{"formula": "MgSe2", "sg": "C2/m", "xc": "DFT (LDA)", "volume [Å3/atom]": 24.1}
{"formula": "monoclinic Cs2 K1 Rb1 Se2 Te4", "sg": "Cm", "xc": "DFT-r2SCAN", "volume [Å3/atom]": 42.1}
{"formula": "monoclinic Se6 V1 Zr2", "sg": "C2/m", "xc": "rVV10", "volume [Å3/atom]": 25.0}
{"formula": "tetragonal Co1 Fe4 Si1", "sg": "P4/mmm", "xc": "DFT-PBEsol", "volume [Å3/atom]": 10.7}
{"formula": "hexagonal B4 Ti1 Zr1", "sg": "P6/mmm", "xc": "DFT-r2SCAN", "volume [Å3/atom]": 9.4}
{"formula": "cubic magnesium selenide", "sg": "I4̄3m", "xc": "DFT-PBEsol", "volume [Å3/atom]": 33.0}
{"formula": "tetragonal neptunium(IV) chloride", "sg": "I4₁/amd", "expt.": "volume = 25.38 Å³/atom (diffraction)", "xc": "DFT-PBEsol", "volume [Å3/atom]": 25.1}
{"formula": "Cu3TaNbO8", "sg": "P1", "xc": "DFT-r2SCAN", "remark": "not the ground state", "volume [Å3/atom]": 11.5}
{"formula": "Ti5Ni3", "sg": "P4/mmm", "xc": "DFT-r2SCAN", "volume [Å3/atom]": 14.2}
{"formula": "monoclinic Fe1 Pd2 Pt2", "sg": "Cm", "xc": "DFT-HSE06", "volume [Å3/atom]": 14.8}
{"formula": "monoclinic Bi4 Ni1 Pd1 Pt2", "sg": "P2/m", "xc": "DFT-PBEsol", "volume [Å3/atom]": 21.6}
{"formula": "Zn6S2SeTe3", "sg": "Cm", "xc": "DFT-r2SCAN", "volume [Å3/atom]": 24.4}
{"formula": "Sr3SiN3", "sg": "R-3", "xc": "DFT-PBEsol", "volume [Å3/atom]": 17.9}
{"formula": "tetragonal Ba1 Ge3 Rh1", "sg": "I4mm", "xc": "r2SCAN+D3(BJ)-ATM", "volume [Å3/atom]": 21.0}
{"formula": "MnRhP", "sg": "Pnma", "xc": "DFT-PBEsol", "volume [Å3/atom]": 12.7}
{"formula": "orthorhombic Ba1 Mg1 Si1", "sg": "Pnma", "expt.": "Ba1 Mg1 Si1 (P4/nmm): volume = 27.88 Å³/atom (diffraction)", "xc": "MACE-MPA-0 (machine-learned potential)", "volume [Å3/atom]": 28.1}